Simulation summary

PBEsol predicts that HfTi2Pt4As4 [I-42m] has a B0 of 137 GPa. r²SCAN predicts that Na2HfWO6 [R-3] has a volume of 12 Å3/atom. PET-OMat-S (machine-learned potential) predicts that FeB-type MnB (-1% biaxial strain in the (100) plane) (remark: without LO-TO splitting) has a highest-frequency Γ mode without LO–TO splitting of 772 cm⁻¹. PET-OMAD-S (machine-learned potential) predicts that LaZnSi [P-6m2] (+3% biaxial strain in the (0001) plane) has an energy relative to the unstrained structure of 15.01 meV/atom and a mean in-plane normal stress in the tension-positive convention of 4.131 GPa. r²SCAN predicts that C [Fd-3m] (-2.4% uniaxial strain along [111]) has an energy relative to the unstrained structure of 13.11 meV/atom and a uniaxial stress σ (positive in tension) of -31.71 GPa. r²SCAN gives Au3VSe4 [P-43m] a formation energy from the elements of -0.3 eV atom⁻¹. MACE-MPA-0 (machine-learned potential) predicts that TaPdIn [Cmcm] has a B0 of 135 GPa. LDA gives Si4GeSn3 [Cmm2] (+4.5% biaxial strain in the (001) plane) a volume of 26 Å3/atom. WC predicts that NaLiTe [F-43m] (remark: doubtful: it includes the strain energy of another functional's geometry) has a formation energy from the elements of -0.9 eV atom⁻¹. r2SCAN+rVV10 gives Pb2Sb2STe4 [R3m] a formation energy from the elements of -0.3 eV atom⁻¹. Experiment gives unstrained Na3InP2 (P21/c) a volume of 22.15 Å³/atom (diffraction). PET-OMat-S (machine-learned potential) predicts that Na3InP2 [Ibam] (-3% biaxial strain in the (001) plane) has a volume of 25 Å3/atom. LDA predicts that Hf2ZrS2Te3Se [Cm] has a calculated bandgap energy of 0.0 eV.